DFT results

tetragonal Cl5Cs3Tl2 (I4/m, No. 87); HSE06 hybrid DFT; calculated Eg (direct): 5.14 eV
KNaSiF6 (P42/mmc); DFT (PBE); volume per atom: 15 Å3/atom; vs measured: KNaSiF6 (Pnma): volume = 13.94 Å³/atom (diffraction)
monoclinic CoI4Rb2 (P2_1/m, No. 11); DFT (PBE); E_form: -0.9 eV atom⁻¹
orthorhombic Au3Bi2K3 (Cmce, No. 64); r²SCAN+rVV10; E_form: -0.4 eV atom⁻¹
triclinic Cl3I (P-1, No. 2), start: r²SCAN; G0W0 from r²SCAN; minimum over k of Ec(k) − Ev(k) in r2SCAN-based G0W0: 3.80 eV; smallest vertical gap minus band gap by single-shot GW on r2SCAN orbitals: 0.09 eV
O3-type CoNaO2; r²SCAN+U; calculated Eg (direct): 2.88 eV
triclinic AsRb3Te3 (P-1, No. 2); HSE06 hybrid DFT; calculated band gap Eg: 2.1 eV
orthorhombic NaORb (Cmcm, No. 63); HSE06 hybrid DFT; calculated Eg (direct): 2.59 eV
hexagonal Al3B4Cd5 (P-6m2, No. 187); r2SCAN meta-GGA; theoretical density: 6.34 g/cm^3; E_compound − E_competing phases: 68 meV per atom; atomization energy per atom: 3.37 eV atom⁻¹; N(EF): 0.22 per eV per atom
orthorhombic Ge2NiTb (Cmcm, No. 63); DFT (PBE) (remark: 4f moments left out); total magnetic moment per atom: 0.0 μ_B/atom
La2Co4Ge3Sb (Amm2); r2SCAN meta-GGA; theoretical density: 7.83 g/cm^3; atomization energy per atom: 4.62 eV atom⁻¹; N(EF): 0.56 per eV per atom
TlCu4S3 (P4/mmm); r²SCAN+rVV10; total magnetic moment per atom: 0.0 μ_B/atom
trigonal Cs2F6GaLi (P-3m1, No. 164); DFT (PBE); volume per atom: 18 Å3/atom; vs measured: volume = 17.20 Å³/atom (diffraction)
cubic F6SrZr (Fm-3m, No. 225); HSE06 hybrid DFT; calculated Eg (direct): 9.34 eV
tetragonal Bi2InMn (I-42d, No. 122); r2SCAN meta-GGA; volume per atom: 35 Å3/atom
trigonal GaInNiS4 (P3m1, No. 156); r²SCAN, by a search for non-collinear orders; total magnetization from a noncollinear calculation: 0.00 μB per formula unit
triclinic Fe5O12Ti3 (P1, No. 1), transition: Curie; r²SCAN+U fit to orders, Monte Carlo; Curie point from a fit to magnetic orderings: 165 K
tetragonal BeCo2SiU (P4/nmm, No. 129); r2SCAN meta-GGA; theoretical density: 9.62 g/cm^3; E_compound − E_competing phases: 72 meV per atom; atomization energy per atom: 5.02 eV atom⁻¹; N(EF): 0.71 per eV per atom
trigonal MgMn5Te8 (P-3m1, No. 164); r²SCAN+rVV10; volume per atom: 27 Å3/atom
tetragonal CaCl4Mn (I4_1/a, No. 88); a test of r²SCAN+U's magnetic order (no splitting calculated); mean AM spin splitting at the HSE06 level: 0.000 eV
rhombohedral I6Na2Se (R-3, No. 148); r²SCAN+rVV10; volume per atom: 36 Å3/atom
monoclinic FeO3V (C2/m, No. 12); r²SCAN+rVV10; maximum atomic magnetic moment μ_max: 3.54 Bohr magnetons; net magnetization: 0.69 T; abs((N_↑ − N_↓)/(N_↑ + N_↓)) at EF: 100 %; E(lowest non-FM order) − E(FM): -55 meV per magnetic atom; vs measured: FeO3V (phase not stated): saturation moment per atom = 0.03 μB (4.2 K, at 11 kG, weak net moment, vibrating coil magnetometer)
hexagonal Be3HfRu2 (P6/mmm, No. 191); DFT (PBE); total magnetic moment per atom: 0.0 μ_B/atom
rhombohedral Fe5O12V3 (R3, No. 146); r²SCAN+U; maximum atomic magnetic moment μ_max: 3.93 Bohr magnetons; net magnetization: 0.06 T; E(lowest non-FM order) − E(FM): -179 meV per magnetic atom